Compound; Symmetry; System; Functional; Remark; Result; experiment
Ge2FeTaO6; P4/mmm; -; PET-OMat-S (machine-learned potential); without LO-TO splitting; highest-frequency Γ mode without LO–TO splitting 752 cm^-1; -
SbNbBi2Br2; P-6m2; -; LDA; -; mean atomic volume 25.2 Å3/atom; -
Ag2InSn; P-6m2; -; PBE; without LO-TO splitting; highest-frequency Γ mode without LO–TO splitting 135 cm^-1; -
ordered In0.5Al0.5N; P3m1; uniaxially strained by -1.5% along [0001]; GW (G0W0@PBE); -; calculated minimum direct energy gap 1.552 eV; In0.5Al0.5N (alloy, wurtzite, P63mc): optical gap = 2.56 eV (film, sputtered on sapphire, degenerate n-type 10^20-10^21 cm-3, Burstein-Moss shifted)
BiFeSc2O6; R3; -; MACE-MPA-0 (machine-learned potential); without LO-TO splitting; highest-frequency Γ mode without LO–TO splitting 595 cm^-1; -
In7Pt3; Im-3m; -; PW91; doubtful; electronic DOS in a window of about ±0.4 eV centered on the Fermi energy 0.280 states/eV per atom; -
SnZrS3Se; P3m1; lattice fixed to that of VSnS3Se; PBE+rVV10L; -; electronic DOS in a window of about ±0.2 eV centered on the Fermi energy 0.087 states/eV per atom; -
CuNaS; P4/nmm; +3% biaxial strain parallel to (001), zero out-of-plane strain; LDA; without LO-TO splitting; highest-frequency Γ mode without LO–TO splitting 265 cm^-1; -
ordered Ga0.75Al0.25N; R-3m; -; PBEsol; -; mean atomic volume 9.1 Å3/atom; -
Zn2Mg2S3Se; Amm2; biaxially strained by -1% in the (100) plane; PBE; -; conduction-band effective mass 0.20 m_0; -
W2Co2CS; Pmn21; -; PBE; -; electronic DOS in a window of about ±0.4 eV centered on the Fermi energy 0.635 states/eV per atom; -
half-Heusler SnPtTh; -; -; SevenNet-l3i5 (machine-learned potential); -; ΔEf -1.07 eV per atom; -
K3Au3Sb2; R-3m; -0.75% uniaxial strain along [0001]; PET-OMat-S (machine-learned potential); -; "E(ε) − E(0) 0.165 meV per atom; uniaxial stress (tension positive) -0.221 GPa"; -
SnCoCu2S4; Fmm2; -; PBE; -; mean atomic volume 20.1 Å3/atom; SnCoCu2S4 (I-42m): volume = 19.63 Å³/atom (diffraction)
FeCrO3; R32; biaxially strained by +0.75% in the (11-20) plane; PW91; -; highest spin moment of any atom 3.800 μ_B; -
hexagonal Laves phase Cr2Ta; -; biaxially strained by -1.2% in the (11-20) plane; PBE; -; "electronic DOS in a window of about ±0.4 eV centered on the Fermi energy 0.981 states/eV per atom; E(ε) − E(0) 4.946 meV per atom; mean in-plane normal stress in the tension-positive convention -4.624 GPa"; -
Nb2N; P-3m1; -; r2SCAN; without LO-TO splitting; highest-frequency Γ mode without LO–TO splitting 526 cm^-1; -
MoTaS2Se2; P3m1; biaxially strained by -1.5% in the (0001) plane; PBE+D3(BJ); -; "cell length a 3.240 Å; unit-cell parameter c 12.41 Å; volumetric mass density 7.339 g cm⁻³; mean nearest-neighbor separation 2.466 Å; minimum distance from Se to its nearest neighbors 2.530 Å; d_max from Se to its first coordination shell 2.575 Å"; -
Nb3Mo3PtAl; R3; -; r2SCAN; -; ΔEf -0.28 eV per atom; -
MoWSTe3; P3m1; uniaxially strained by -1% along [1-100]; HSE06@PBE; -; calculated minimum direct energy gap 1.166 eV; -
Ru2PtNi; Pmmm; -; PBEsol; -; ΔEf 0.11 eV per atom; -
GaAlPAs; Pmm2; -1.6% uniaxial strain along [010]; PBEsol; doubtful; "mean high-frequency relative permittivity 10.37; directionally averaged long-wavelength refractive index 3.221"; -
ReMoTe4; C2/m; -; optB88-vdW; -; electronic DOS in a window of about ±0.4 eV centered on the Fermi energy 0.388 states/eV per atom; -
Sn2Ca2SrBa; Pmn21; +3.6% shear, axes [001] and [100]; PET-OMAD-S (machine-learned potential); -; "E(ε) − E(0) 3.307 meV per atom; σ_shear 0.853 GPa"; -
WSeTe; -; 2D sheet; HSEsol; -; calculated electronic band gap 1.73 eV; -
AuCu3-type Sn3Y; Pm-3m; -; r2SCAN; doubtful; average Fermi velocity 7.779 10⁵ m/s; -
Sn6SrN8; Imm2; -; WC; doubtful: it includes the strain energy of another functional's geometry; ΔEf 0.09 eV per atom; -
α-SnO; P4/nmm; biaxially strained by -1.5% in the (001) plane; PBE+D3(BJ); -; "electronic DOS in a window of about ±0.2 eV centered on the Fermi energy 0.059 states/eV per atom; E(ε) − E(0) 4.537 meV per atom; mean in-plane normal stress in the tension-positive convention -2.554 GPa"; -
InBiBr6; -; 2D sheet, biaxial in-plane strain ε = +4.8%; HSE06; -; calculated electronic band gap 4.01 eV; -
ScLaO3; R-3c; at 2 GPa; LDA; -; "cell length a 5.682 Å; unit-cell parameter c 13.52 Å; volumetric mass density 6.114 g cm⁻³; mean nearest-neighbor separation 2.109 Å; minimum distance from La to its nearest neighbors 2.328 Å; d_max from La to its first coordination shell 2.328 Å"; ScLaO3 (perovskite, Pnma) at ambient pressure: density = 5.786 g/cm³ (from unit-cell volume)
LiZn; I41/amd; -; PBEsol; -; electronic DOS in a window of about ±0.4 eV centered on the Fermi energy 0.306 states/eV per atom; -
Al2GaN2As; Cm; -; LDA; -; electronic DOS in a window of about ±0.4 eV centered on the Fermi energy 0.090 states/eV per atom; -